BaCaSr₂Zn [P4/mmm] was studied in DFT-r2SCAN, where its ε_1 at 633 nm equals -5.0 and its imaginary part of the relative permittivity at 633 nm equals 6.4. Within DFT-r2SCAN, CaCo₄Ge₆ [I4̄2m] is found to have a plasma energy of 2.65 eV, a root mean square (RMS) electron velocity on the Fermi surface of 3.43 ×10⁵ m/s, a product of electrical resistivity ρ and carrier mean free path λ of 27.1 ×10⁻¹⁶ Ω m², a smallest principal plasma frequency of 1.66 eV, a maximum plasma frequency of 3.03 eV and a product of resistivity and electron mean free path along the most favourable axis of 21.5 ×10⁻¹⁶ Ω m². Cl₁₂Mg₅V [C2/m] was studied in r²SCAN+U+rVV10, where its net magnetization equals 0.00 Bohr magnetons per atom. Within DFT-r2SCAN, eta-carbide-type Ir₂OTi₄ is found to have a logarithmic derivative of the magnetic moment with respect to volume of 3.53 and a K of 221 GPa. When it is measured, the bulk modulus is 251.8 GPa.